Computed values

| Formula | Symmetry | Case | experiment | Method | Remark | Result |
|---|---|---|---|---|---|---|
| Ag2CuSbTe4 | I-4 | - | - | optB86b-vdW | doubtful: it includes the strain energy of another functional's geometry | E_form 0.0 eV atom⁻¹ |
| Na4HgP2 | R-3m | -0.75% uniaxial strain along [0001] | - | PBEsol | - | hole effective mass mh* harmonically averaged over directions 0.728 m_0; strain energy per atom 0.358 meV per atom; σ (uniaxial, tension positive) -0.475 GPa |
| RuPtRhAl | F-43m | on the lattice of RuPtNiAl | - | HSE06 | - | avg. Fermi velocity vF 2.847 10⁵ m/s |
| CaMg2Hf9P3 | P-3m1 | - | - | SCAN | doubtful: it includes the strain energy of another functional's geometry | E_form -0.2 eV atom⁻¹ |
| FeCo3 | Pm-3m | - | - | PBEsol+SOC | - | near-Fermi-level density of states (DOS, window half-width ≈ 0.2 eV) 1.128 states/eV per atom; largest atomic spin magnetic moment 2.499 μ_B; largest orbital moment magnitude on any atom 0.073 μ_B |
| ZrIrPb | P-62m | - | - | r2SCAN | - | E_form -0.5 eV atom⁻¹ |
| CaFeOTe | P21/m | - | - | SCAN | - | largest atomic spin magnetic moment 3.400 μ_B |
| MgY2S3 | P-3m1 | - | - | HSE03 | - | K0 88 GPa |
| MgBeGe2P4 | I-4 | - | - | GLLB-SC | - | calculated minimum direct energy gap 2.243 eV |
| Hg3Zn3Se4Te2 | Cm | +1.6% biaxial strain in the (100) plane, other dimensions held | - | r2SCAN | - | calculated minimum direct energy gap 0.226 eV |
| MnGeO4 | C2/m | - | - | PBEsol+SOC | - | hole effective mass mh* harmonically averaged over directions 2.282 m_0; largest atomic spin magnetic moment 2.782 μ_B; largest orbital moment magnitude on any atom 0.015 μ_B |
| Sn3Ge2Si | P3m1 | -0.75% biaxial strain in the (0001) plane | - | r2SCAN | - | (0001) out-of-plane strain 0.385 % |
| sellaite (MgF2) | - | +2% biaxial strain in the (110) plane | unstrained MgF2 (P42/mnm): band gap = 12.2 eV | r2SCAN | - | calculated E_gap 7.8 eV |
| Cs2PdHg2Cl8 | C2/m | - | - | SevenNet-l3i5 (machine-learned potential) | - | mean atomic volume 34 Å3/atom |
| Pb3SSe2 | C2/c | - | - | HSE06 | - | calculated E_gap 0.8 eV |
| Pd5Ag2As | I4/mmm | -2.25% biaxial strain in the (110) plane | - | r2SCAN-L | - | near-Fermi-level density of states (DOS, window half-width ≈ 0.2 eV) 0.479 states/eV per atom |
| Nb5Mo | Cmmm | at 16 GPa | - | r2SCAN | - | lattice parameter along the a axis 4.515 Å; b 13.58 Å; lattice constant c 3.185 Å; density 9.534 g/cm³; average nearest-neighbor distance 2.743 Å; average distance from the Nb site to its 14 nearest neighbors 2.951 Å |
| Ti4O5 | I4/m | -2% biaxial strain in the (100) plane | - | MS-B86bl | - | mean atomic volume 10 Å3/atom |
| Sc4SbTe3 | P2/c | - | - | r2SCAN | - | near-Fermi-level density of states (DOS, window half-width ≈ 0.4 eV) 0.633 states/eV per atom |
| Hf2Ge | I4/mcm | +1.5% uniaxial strain along [001] | - | MACE-MPA-0 (machine-learned potential) | - | mean atomic volume 20 Å3/atom |
| ordered RbMg0.5Cd0.5F3 | Fm-3m | - | - | HSE06 | - | calculated minimum direct energy gap 7.255 eV |
| HfSn4S7Se3 | P3m1 | - | - | GW (G0W0 from HSE06) | - | calculated minimum direct energy gap 2.231 eV |
| In2Al4PSb5 | Cm | -3.6% biaxial strain in the (001) plane, other dimensions held | - | HSE06 | - | calculated minimum direct energy gap 1.189 eV; average in-plane stress (σxx + σyy)/2 (tensile > 0) -5.763 GPa |
| CsScH2P2O8 | P21/c | +4.5% uniaxial strain along [100], other dimensions held | - | PBEsol | without LO-TO splitting | ω_max(Γ) 3447 cm^-1 |
| CuNCO | Pm | - | - | HSE06 | - | calculated minimum direct energy gap 2.432 eV; median energy of optical transitions 5.556 eV |
| MgBe3Se4 | P-43m | +3% biaxial strain in the (001) plane | - | PET-OMat-S (machine-learned potential) | - | mean atomic volume 20 Å3/atom |
| CoAu3Cu | C2/c | - | - | PBEsol | not the ground state | E_form 0.1 eV atom⁻¹ |
| YIrH6 | R-3m | - | - | HSE06 | doubtful: it includes the strain energy of another functional's geometry | E_form -0.6 eV atom⁻¹ |
| Zr8Co3Cu | C222 | -1% biaxial strain in the (010) plane | - | vdW-DF2 | - | near-Fermi-level density of states (DOS, window half-width ≈ 0.4 eV) 1.361 states/eV per atom; strain energy per atom 1.011 meV per atom; average in-plane stress (σxx + σyy)/2 (tensile > 0) -0.757 GPa |
| CsPO2 | P3121 | - | - | HSE06 | - | E_form -1.9 eV atom⁻¹ |
| WMo5N3 | P3m1 | +1% biaxial strain in the (0001) plane | - | r2SCAN+SOC | - | calculated E_gap 0.0 eV |
| gamma-Ba4Ta2O9 | P63/m | at 12 GPa | Ba4Ta2O9 (P63/m) at ambient pressure: volume = 17.83 Å³/atom (diffraction) | PBEsol | - | mean atomic volume 16 Å3/atom |